DFT results

compound  space group  case  functional  remark  result  measured
Cu3AsTe2Se2  C2  +1% uniaxial strain along [001]  DFT-r2SCAN  -  longest As–X distance (X = first-shell neighbor) 2.670 Å; strain averaged over the two transverse directions -0.383 %  -
vacancy-ordered double perovskite cesium hexabromoplatinate  Fm-3m, #225  -  DFT-r2SCAN  -  calculated density 4.960 g cm⁻³; mean nearest-neighbour distance 2.791 Å; a-axis length 10.80 Å; average of the 6 shortest interatomic distances from the Pt site 2.496 Å  a = 10.67 Å (powder)
CsNaTe  P-6m2  -  DD-RSH-CAM  -  calculated minimum direct band gap 3.125 eV  -
InGa₃P₂As₂  P3m1, #156  -  r2SCAN+D4  -  mean atomic volume 23 Å^3/atom  -
TiP (titanium phosphide)  Fm-3m, #225  -  DFT-r2SCAN  -  average DOS within approximately ±0.2 eV of the Fermi level 0.641 states/eV per atom; average band velocity magnitude at EF 5.351 10⁵ m/s  -
ZrGe2  Cmcm  -  DFT-HSE06  -  calculated energy gap 0.0 eV  band gap 0 eV (oC12 (ZrSi2), a metal, no gap)
MnGa₂In₆  P-62m, #189  -  DFT-r2SCAN  -  mean atomic volume 23 Å^3/atom  -
Mg₂Zr₃TiO₁₀  Cm, #8  -  DD-r2SCANH  -  calculated energy gap 6.3 eV  -
RuB (ruthenium monoboride)  I4₁md, #109  -  PET-OMat-S (machine-learned potential)  -  mean atomic volume 10 Å^3/atom  -
VTa₂Nb₂  P-1, #2  -  PET-OMAD-S (machine-learned potential)  -  mean atomic volume 17 Å^3/atom  -
Ni₂AuGa  P4/mmm, #123  -  DFT-PBEsol  without LO-TO splitting  highest Γ-point phonon frequency 243 cm⁻¹  -
Sr2PtRh3  R-3m  -  MACE-MPA-0 (machine-learned potential)  -  frequency of the lowest Γ-point optical mode (negative values denote imaginary frequencies) 95.04 cm⁻¹  -
Y2Cu2Sn  Cmmm  -  DFT-PBEsol  -  mean atomic volume 21 Å^3/atom  -
BaSr₄N₂Se₂  C2/m, #12  -  DFT-PBEsol  doubtful  average ε∞ 6.543; zero-frequency electronic refractive index (directional average) 2.558  -
Cs₂LiInF₆  P-3m1, #164  [11-20]–[0001] shear strain: +2.25%  vdW-DF-cx  -  strain energy Es 0.146 meV/atom; shear stress τ 0.114 GPa  -
α-VIr  -  -  PET-OMAD-S (machine-learned potential)  -  mean atomic volume 13 Å^3/atom  volume 13.67 Å³/atom (diffraction)
4H-silver  -  +1% (0001) biaxial strain  optB88-vdW  doubtful  strain energy Es 2.048 meV/atom  -
MoVIr₂  P4/mmm, #123  fixed NbVIr₂ cell  DFT-r2SCAN  -  mean nearest-neighbour distance 2.698 Å; average of the 12 shortest interatomic distances from the Mo site 2.785 Å  -
RbSrCaO6I  R3  at 5 GPa  DFT-HSE06  -  calculated energy gap 5.0 eV  -
LaAuS₂  C2/m, #12  -  GW (G0W0@r2SCAN)  -  calculated minimum direct band gap 2.823 eV  -
Ru₂C  Pnnm, #58  -  DFT (LDA)  -  ΔHf 0.3 eV/atom  -
SiC (silicon carbide)  P4₂/mnm, #136  -  PBE0  -  calculated energy gap 3.7 eV  SiC (6H, P63mc): band gap 3.03 eV (0 K, indirect)
CrC  Fm-3m  +1.6% biaxial strain in the (110) plane, other dimensions held  SOGGA  -  frequency of the lowest Γ-point optical mode (negative values denote imaginary frequencies) 462.3 cm⁻¹  -
RbLiZnS2  C2/c  +3% biaxial strain in the (100) plane  DFT-HSE06  -  calculated energy gap 3.6 eV  -
Ti3Pt3Pb2Si  P3m1  -  MS2  doubtful: it includes the strain energy of another functional's geometry  ΔHf -0.6 eV/atom  -
PbCd5Te3S3  P1  -  PET-OMAD-S (machine-learned potential)  -  vt (polycrystal) 1.418 km/s; Debye temperature from elastic wave velocities 152.9 K  -
Li₂Ga₂S₃Se  C2, #5  [001]–[010] shear strain: +4.5%  DFT-r2SCAN  -  frequency of the lowest Γ-point optical mode (negative values denote imaginary frequencies) 98.85 cm⁻¹; average ε∞ 4.778; zero-frequency electronic refractive index (directional average) 2.186  -
GaAl₂N₃  Cmc2₁, #36  -  HISS  -  calculated minimum direct band gap 5.736 eV  GaAl2N3 (alloy, P63mc): band gap 4.87 eV (film, optical transmittance and reflectance)
MgRuIrAl  F-43m, #216  -  r2SCAN+SOC  -  ΔHf -0.5 eV/atom  -
CuBiTe  Pmn2₁, #31  -  DFT-PBEsol  -  ΔHf 0.0 eV/atom  -
PdCoO₂ delafossite  -  at 7.5 GPa  DFT-r2SCAN  -  bulk resistivity at room temperature 4 uOhm cm  PdCoO2 (delafossite 3R, R-3m): resistivity 3.1 μΩ cm (in the basal plane, 295 K, four-wire transport on focused-ion-beam-patterned crystal)
InNbO₄ (indium niobate)  F-43m, #216  -  G0W0+BSE  -  electron–hole binding energy of the lowest direct excitonic state 1.804 eV; EX (lowest bright state) 5.419 eV; refractive index n at 589 nm with electron-hole interaction 1.611  -